At the vdW-DF-cx level, Hf$_{2}$CSb (P6$_{3}$/mmc, no. 194) shows a volume of 17.1 Å³/atom.
According to PET-OMat-S (machine-learned potential), MnCo2Al2Ga2 (Fmm2) has a highest zone-centre vibration of the computed cell of 384.7 cm⁻¹ and an energy relative to the P4mm order of -2.029 meV/atom.
According to rev-vdW-DF2, gallium(III) antimonide (Cmcm, no. 63) has a bulk modulus of 45 GPa. When GaSb (zincblende, F-43m) is measured, the bulk modulus is 56.3 GPa.
At the HSE06 level, β-NaFeO2-type magnesium silicon nitride (+1.6% uniaxial strain along [001], other dimensions held) shows a computed band gap of 5.45 eV. Experiment gives unstrained MgSiN2 (wurtzite-type superstructure, orthorhombic, Pna21) a band gap of 5.6 eV (powder, X-ray absorption and emission spectroscopy).
At the TM level, ordered ScAs$_{0.5}$Sb$_{0.5}$ (P4/mmm, no. 123) shows an energy of formation of -1.15 eV/atom.
At the PET-MAD-S 1.6 (machine-learned potential) level, KBaP (F$\bar{4}$3m, no. 216) (+1.2% biaxial strain in the (110) plane) shows a volume of 37.3 Å³/atom.
According to r2SCAN, LaRhGa$_{4}$Si$_{2}$ (P4/mmm, no. 123) has a volume of 18.3 Å³/atom.
At the r2SCAN+D3(BJ) level, TiSOCl6 (P-1) shows a lattice constant a of 6.150 Å, a lattice constant b of 7.644 Å, a lattice constant c of 10.71 Å, a density of 2.342 g/cm³, a mean distance to the nearest neighbour of 2.035 Å and a shortest distance from Ti to its first shell of neighbours of 2.190 Å. In the lab, TiSOCl6 (P-1) shows a = 6.179, b = 7.675, c = 10.714 Å (140 K, X-ray diffraction, on the paper's own axes).
At the LDA level, ferruccite (NaBF4) (Cmcm) (+2.4% uniaxial strain along [001], other dimensions held) shows a computed smallest direct gap of 8.301 eV.
According to HISS+SOC, orthorhombic barium titanium oxide (+5.4% shear strain between [001] and [010]) has a computed smallest direct gap of 4.777 eV. In experiments on unstrained BaTiO3 (tetragonal, P4mm), the smallest direct gap is 3.13 eV (single crystal, 298 K, from k^2 extrapolation, optical absorption edge).
At the r2SCAN level, WOs2Ga (P4/mmm) shows a bulk modulus of 310 GPa.
At the r2SCAN+SOC level, Rh$_{2}$Ga$_{2}$Sn (P$\bar{3}$m1, no. 164) shows an energy of formation of -0.47 eV/atom.
At the PBEsol+SOC level, Pt$_{3}$Ni (P4/mmm, no. 123) (+1.6% uniaxial strain along [001], other dimensions held) shows a density of states within about 0.2 eV of the Fermi level of 1.541 states/eV per atom, a largest spin moment on one atom of 0.657 μB and a largest orbital moment on one atom, in size of 0.050 μB.
According to r2SCAN+D3(BJ), Sb$_{2}$S$_{2}$Se (R$\bar{3}$m, no. 166) has an energy of formation of -0.27 eV/atom.
At the G0W0+BSE level, In$_{2}$PbZrO$_{6}$ (R3, no. 146) (on the lattice of Sc2PbZrO6) shows a binding energy of the lowest direct exciton of 0.584 eV, an energy of the lowest bright exciton of 3.932 eV, an onset of strong absorption (10 per μm) of 3.816 eV, a reflectance at 589 nm of 15.96 % and a refractive index at 589 nm of 2.330.
According to PBEsol, Rh$_{2}$Au (P$\bar{3}$m1, no. 164) has an elastic Debye temperature of 341.4 K.
According to HSE06, Ba$_{2}$Zn$_{2}$Sn (C2/c, no. 15) (on the lattice of Ba2Au2Sn) has a density of states within about 0.2 eV of the Fermi level of 0.572 states/eV per atom.
At the rVV10 level, InB$_{2}$N$_{3}$ (P6$_{3}$/m, no. 176) (at 3 GPa) shows a mean electron mass of 0.28 m_e.
At the HSE06 level, MnFe$_{2}$Pt$_{9}$ (P4/mmm, no. 123) (remark: not the ground state) shows a computed band gap of 0.00 eV.
According to AM05, MnRhCoGe (F-43m) has a net moment of 1.25 μB/atom. Experimentally, it has a saturation moment per atom of 1.225 μB (LiMgPdSn-type (Y-type) cubic Heusler, 5 K, vibrating sample magnetometry up to 50 kOe).
According to HSE06, YCu$_{4}$Al$_{2}$ (I4/mmm, no. 139) (-3.6% biaxial strain in the (001) plane) has a computed band gap of 0.00 eV.
At the PET-OMat-S (machine-learned potential) level, Cs$_{3}$Rb$_{2}$CuSbP (R3m, no. 160) shows a shear modulus (Hill average) of 8.76 GPa, a Young's modulus (Hill average) of 21.84 GPa, an elastic constant C11 of 27.48 GPa, an elastic constant C12 of 9.84 GPa, an elastic constant C13 of 4.80 GPa and an elastic constant C33 of 35.86 GPa.
According to HISS, ordered Hf$_{0.5}$Ti$_{0.5}$PdGe$_{2}$ (P4mm, no. 99) has a lowest optical phonon at the zone centre (negative if imaginary) of 83.90 cm⁻¹.
According to PBEsol, Ca$_{2}$TiSnPN$_{3}$ (Pm, no. 6) (+1.2% biaxial strain in the (001) plane) has an energy relative to the unstrained cell of 2.371 meV/atom and a mean in-plane stress, positive in tension of 2.280 GPa.
According to PBEsol, HfNb$_{6}$C$_{2}$N$_{5}$ (Imm2, no. 44) has a volume of 10.8 Å³/atom.
According to HSE06, Cu$_{2}$AlF$_{5}$ (Immm, no. 71) has a computed band gap of 2.38 eV.
At the HSE06 level, Ag2MgSiSeTe3 (Cm) shows a volume of 29.8 Å³/atom.
At the r2SCAN+rVV10 level, YCr$_{2}$AlO$_{6}$ (R3, no. 146) (R3 order with 50% unlike pairs) (remark: not the ground state) shows a computed band gap of 2.51 eV.
According to SCAN, MgPbSSe (P$\bar{6}$m2, no. 187) (+1.6% biaxial strain in the (0001) plane) has a computed smallest direct gap of 1.203 eV.
According to PBEsol, PbSb2O6 (P-31m) (+1.5% uniaxial strain along [1-100]) has a mean transverse strain of -0.576 %.
According to PBEsol, VMo2Si3C6 (P3m1) (remark: doubtful: the average over energy may be far from the value at the Fermi level itself, and can even change the other way) has a density of states within about 0.4 eV of the Fermi level of 0.447 states/eV per atom.
According to HSE06, CaK$_{2}$I$_{4}$ (C2/m, no. 12) (remark: doubtful: it includes the strain energy of another functional's geometry) has an energy of formation of -1.74 eV/atom.